HSE06+D3(BJ) run on PtSSe (C2/m), +1.2% biaxial strain in the (100) plane (remark: without LO-TO splitting) finished: maximum zone-center phonon frequency (no LO-TO splitting) = 353 1/cm
PBEsol run on Hf4CN3 (Cmmm) (remark: without LO-TO splitting) finished: maximum zone-center phonon frequency (no LO-TO splitting) = 648 1/cm
PET-MAD-S 1.6 (machine-learned potential) run on Bi5 Ga5 In1 P1 (P3m1, trigonal) (remark: without LO-TO splitting) finished: maximum zone-center phonon frequency (no LO-TO splitting) = 322 1/cm
MACE-MPA-0 (machine-learned potential) run on Nb8AsP7 (Cmm2) (remark: without LO-TO splitting) finished: maximum zone-center phonon frequency (no LO-TO splitting) = 289 1/cm
optB86b-vdW run on L12 PtPd3 (remark: without LO-TO splitting) finished: maximum zone-center phonon frequency (no LO-TO splitting) = 219 1/cm
PBEsol run on 3R-CuCNS (remark: without LO-TO splitting) finished: maximum zone-center phonon frequency (no LO-TO splitting) = 2191 1/cm [measured: highest zone-centre phonon = 2173 cm⁻¹ (3-layer polytype, powder, Raman)]
r²SCAN+rVV10 run on C2 N2 Pb1 S2 (P-1, triclinic) (remark: without LO-TO splitting) finished: maximum zone-center phonon frequency (no LO-TO splitting) = 2100 1/cm [measured: C2 N2 Pb1 S2 (C2/c): highest zone-centre phonon = 2034 cm⁻¹ (powder, 295 K, Raman)]
r²SCAN+rVV10 run on CuPbSeTe (Pmn21) (remark: without LO-TO splitting) finished: maximum zone-center phonon frequency (no LO-TO splitting) = 233 1/cm
r²SCAN run on Hf1 Nb5 (C2/m, monoclinic), -1.5% uniaxial deformation along [100] (remark: without LO-TO splitting) finished: maximum zone-center phonon frequency (no LO-TO splitting) = 197 1/cm
PBEsol run on Al2 Ga4 P5 Sb1 (P3m1, trigonal), lattice parameters set to Ga4Al2As5Sb values (remark: without LO-TO splitting) finished: maximum zone-center phonon frequency (no LO-TO splitting) = 391 1/cm
BEEF-vdW run on I4 K2 Te1 (I4/mmm, tetragonal) (remark: without LO-TO splitting) finished: maximum zone-center phonon frequency (no LO-TO splitting) = 121 1/cm
r²SCAN run on Au1 Cu1 Rb2 Se2 (C2/m, monoclinic), lattice parameters set to Rb2AuCuTe2 values (remark: without LO-TO splitting) finished: maximum zone-center phonon frequency (no LO-TO splitting) = 297 1/cm
PBEsol run on FeSi-type RuGe, +2% [111] uniaxial strain, lateral dimensions fixed (remark: without LO-TO splitting) finished: maximum zone-center phonon frequency (no LO-TO splitting) = 296 1/cm
PET-OMat-S (machine-learned potential) run on CdHg2SSe2 (Cmc21) (remark: without LO-TO splitting) finished: maximum zone-center phonon frequency (no LO-TO splitting) = 252 1/cm
PBEsol run on C2 Ge1 Si1 (P-4m2, tetragonal), +2.4% (001) biaxial strain (remark: without LO-TO splitting) finished: maximum zone-center phonon frequency (no LO-TO splitting) = 741 1/cm
r²SCAN run on NaInSnF6 (P312), +0.5% biaxial strain in the (0001) plane (remark: without LO-TO splitting) finished: maximum zone-center phonon frequency (no LO-TO splitting) = 544 1/cm
r²SCAN run on MgIn2Te4 (I4/m) (remark: without LO-TO splitting) finished: maximum zone-center phonon frequency (no LO-TO splitting) = 217 1/cm
r²SCAN+D3(BJ) run on As1 Bi3 Se6 (R3m, rhombohedral), +1% (0001) biaxial strain (remark: without LO-TO splitting) finished: maximum zone-center phonon frequency (no LO-TO splitting) = 202 1/cm
r²SCAN run on Ba2 O6 Sb1 Tl1 (I4/m, tetragonal) (remark: without LO-TO splitting) finished: maximum zone-center phonon frequency (no LO-TO splitting) = 702 1/cm
r²SCAN run on Ca1 Pd1 Te1 (I4_1md, tetragonal) (remark: without LO-TO splitting) finished: maximum zone-center phonon frequency (no LO-TO splitting) = 197 1/cm
r²SCAN run on iron(II) sulfide (P6_3/mmc, hexagonal) (remark: without LO-TO splitting) finished: maximum zone-center phonon frequency (no LO-TO splitting) = 359 1/cm
r²SCAN run on Ga2 S1 Se1 Te2 Zn1 (P1, triclinic), -2% (100) biaxial strain (remark: without LO-TO splitting) finished: maximum zone-center phonon frequency (no LO-TO splitting) = 329 1/cm
LDA run on C (Fd-3m) (remark: without LO-TO splitting) finished: maximum zone-center phonon frequency (no LO-TO splitting) = 1320 1/cm [measured: highest zone-centre phonon = 1332 cm⁻¹ (diamond, single crystal, Raman)]
HSEsol run on Hf1 In2 (P4/mmm, tetragonal) (remark: without LO-TO splitting) finished: maximum zone-center phonon frequency (no LO-TO splitting) = 160 1/cm
LDA run on Al2 As3 P1 Sb2 (R3m, rhombohedral) (remark: without LO-TO splitting) finished: maximum zone-center phonon frequency (no LO-TO splitting) = 376 1/cm
MACE-MPA-0 (machine-learned potential) run on Au2 In1 Sb1 (Pm, monoclinic), +0.75% uniaxial deformation along [010] (remark: without LO-TO splitting) finished: maximum zone-center phonon frequency (no LO-TO splitting) = 125 1/cm
r²SCAN run on Al5 Rh1 Ti1 (P4/mmm, tetragonal) (remark: without LO-TO splitting) finished: maximum zone-center phonon frequency (no LO-TO splitting) = 365 1/cm
r²SCAN run on I6 In2 Rb1 Sc1 (R3, rhombohedral) (remark: without LO-TO splitting) finished: maximum zone-center phonon frequency (no LO-TO splitting) = 190 1/cm
PET-OMAD-S (machine-learned potential) run on Al1 Ga3 P2 Sb2 (R3m, rhombohedral), -2.4% uniaxial deformation along [11-20] (remark: without LO-TO splitting) finished: maximum zone-center phonon frequency (no LO-TO splitting) = 417 1/cm
PBEsol run on La2 Ru4 Sn3 Zn1 (P-4m2, tetragonal) (remark: without LO-TO splitting) finished: maximum zone-center phonon frequency (no LO-TO splitting) = 243 1/cm
HSE06 run on Y2In3Ga3N8 (P3m1) (remark: without LO-TO splitting) finished: maximum zone-center phonon frequency (no LO-TO splitting) = 729 1/cm
PBEsol run on Ag1 Au1 Cs2 Te2 (P-6m2, hexagonal) (remark: without LO-TO splitting) finished: maximum zone-center phonon frequency (no LO-TO splitting) = 145 1/cm